According to HSE06, Al3Sb3Se2Zn2 (C2, No. 5) has a formation energy from the elements of -0.5 eV atom⁻¹.
According to r²SCAN, intermetallic TlGaBi (P63/mmc, No. 194) has a formation energy from the elements of 0.1 eV atom⁻¹.
At the GGA-PBE level, MoH2 (P63mc) shows a formation energy from the elements of 0.1 eV atom⁻¹.
At the r²SCAN level, ThCrB4 (Pbam) shows a formation energy from the elements of -0.6 eV atom⁻¹.
According to r2SCAN+rVV10, titanium nitride fluoride (TiNF) (Pmmn, No. 59) has a formation energy from the elements of -2.5 eV atom⁻¹.
At the r²SCAN level, CaZn2As2 (calcium zinc arsenide) (P-3m1, No. 164) shows a formation energy from the elements of -0.8 eV atom⁻¹.
At the r2SCAN+rVV10 level, GaB2F7 (P1) shows a formation energy from the elements of -2.8 eV atom⁻¹.
At the r2SCAN+rVV10 level, Tl2BaSe2 (thallium barium selenide) (R-3m, No. 166) shows a formation energy from the elements of -1.2 eV atom⁻¹.
At the GGA-PBEsol level, YPt3H (R3m) shows a formation energy from the elements of -0.8 eV atom⁻¹.
At the r²SCAN level, intermetallic YScAu (Pnma, No. 62) shows a formation energy from the elements of -0.7 eV atom⁻¹.
According to r²SCAN, Cs3F12IP2 (R-3c, No. 167) has a formation energy from the elements of -2.9 eV atom⁻¹.
According to r²SCAN, CsGaO2 (cesium gallium oxide) (P-62c, No. 190) has a formation energy from the elements of -2.0 eV atom⁻¹.
According to r²SCAN, LaNiO3 (lanthanum nickel oxide) (R-3c, No. 167) has a formation energy from the elements of -2.5 eV atom⁻¹.
According to r²SCAN, NaO6SiTc (F-43m, No. 216) has a formation energy from the elements of -1.9 eV atom⁻¹.
According to r2SCAN+rVV10, intermetallic BaPtZn4 (P-6m2, No. 187) has a formation energy from the elements of -0.4 eV atom⁻¹.
According to r2SCAN+rVV10, ScTeCl (P42/mmc) has a formation energy from the elements of -1.9 eV atom⁻¹.
At the r²SCAN level, F22In3Lu3Si (R-3, No. 148) shows a formation energy from the elements of -3.5 eV atom⁻¹.
At the r2SCAN+U level, LiNiF2 (lithium nickel fluoride) (I41/amd, No. 141) shows a formation energy from the elements of -2.0 eV atom⁻¹.
At the r2SCAN+rVV10 level, AsS2Sb2 (C2/m, No. 12) shows a formation energy from the elements of -0.2 eV atom⁻¹.
According to r2SCAN+rVV10, GePbS3 (P21, No. 4) has a formation energy from the elements of -0.5 eV atom⁻¹.
At the GGA-PBEsol level, ScPdH (scandium palladium hydride) (P4/nmm, No. 129) shows a formation energy from the elements of -0.7 eV atom⁻¹.
At the r²SCAN level, Mn2Be3B (P63/mmc) shows a formation energy from the elements of -0.2 eV atom⁻¹.
At the r2SCAN+rVV10 level, half-Heusler AsHfIr shows a formation energy from the elements of -1.0 eV atom⁻¹.
According to r²SCAN, Na2O6PbTe (R-3, No. 148) has a formation energy from the elements of -1.4 eV atom⁻¹.
At the r²SCAN level, CsCaLuF6 (cesium calcium lutetium fluoride) (F-43m, No. 216) shows a formation energy from the elements of -4.0 eV atom⁻¹.
According to r2SCAN+rVV10, Cl2Hg2Se (I-4m2, No. 119) has a formation energy from the elements of -0.6 eV atom⁻¹.
At the r²SCAN level, CaTaN2 (calcium tantalum nitride) (R-3m, No. 166) shows a formation energy from the elements of -1.4 eV atom⁻¹. In experiments on it, the formation enthalpy is -643.7 kJ/mol (powder, high-temperature oxide melt drop solution calorimetry).
At the r²SCAN level, SrP3 (strontium phosphide) (C2/m, No. 12) shows a formation energy from the elements of -0.8 eV atom⁻¹.
According to r2SCAN+rVV10, intermetallic Li5Hg3 (P4/mmm, No. 123) has a formation energy from the elements of -0.3 eV atom⁻¹.
At the r²SCAN level, Cs2MgBr4 (cesium magnesium bromide) (Fd-3m, No. 227) shows a formation energy from the elements of -1.8 eV atom⁻¹.
At the r²SCAN level, Cs2Tl2V2O7 (cesium thallium vanadium oxide) (P-3m1, No. 164) shows a formation energy from the elements of -2.2 eV atom⁻¹.
At the r²SCAN level, Rb2ScInO4 (rubidium scandium indium oxide) (Pmma, No. 51) shows a formation energy from the elements of -2.3 eV atom⁻¹.